First-principles data

PbCl2-type ThS2 [Pnma] / PET-MAD-S 1.6 (machine-learned potential) / mean atomic volume: 22.3 Å³/atom [experimental value: volume = 22.29 Å³/atom (diffraction)]
Ag [Fm-3m], (111) surface, 9.6 Å film / LDA / electron work function: 4.84 eV [experimental value: work function = 4.5 eV (single crystal, (111) face, 298 K, UPS secondary electron cutoff)]
WMoSe4 [P-6m2], W-site Ta (Ta_{W}), site fraction 1/4 / r²SCAN (remark: doubtful: it includes the strain energy of another functional's geometry) / substitution energy E_sub: -0.82 eV
Pb3Sn2S5 [C2/m], I substituting for S (site 2 of 3), 1 in 15 / RPBE / computed HOMO-LUMO gap: 0.000 eV
ScIn2GaO6 [R3] / GGA-PBEsol / mean atomic volume: 11.9 Å³/atom
Al6P5N [P31m], P-site S (S_{P}) (site 1 of 2), site fraction 1/15 / GGA-PBEsol / computed largest eigenvalue gap in the neighborhood of the Fermi level: 1.528 eV / computed HOMO-LUMO gap: 0.000 eV
(100)-oriented Cd4ZnTe5 surface [Imm2], 9.2 Å thick layer / HSE06 / E_vac − E_VBM: 5.82 eV
rock-salt TiC [Fm-3m] / AM05 / mean atomic volume: 9.9 Å³/atom [experimental value: volume = 10.13 Å³/atom (diffraction)]
BeZnO2 [P3m1], (11-20) surface, 5.9 Å film / LDA / conduction band minimum below the vacuum level: 3.61 eV
Ba2ZrTiO6 [Fm-3m], neutral Ba vacancy (V_{Ba}), 30-atom supercell, referenced to the pure elements / SevenNet-l3i5 (machine-learned potential) / defect formation enthalpy ΔHf: 8.22 eV
Cd2P3I [C2/c] / r²SCAN / computed energy band gap: 1.41 eV [experimental value: band gap = 1.74 eV (powder)]
(10-10)-oriented Al5InN6 surface [P31m], 9.6 Å thick layer / HSE06@PBE / computed lowest direct band-gap energy E_dir: 3.580 eV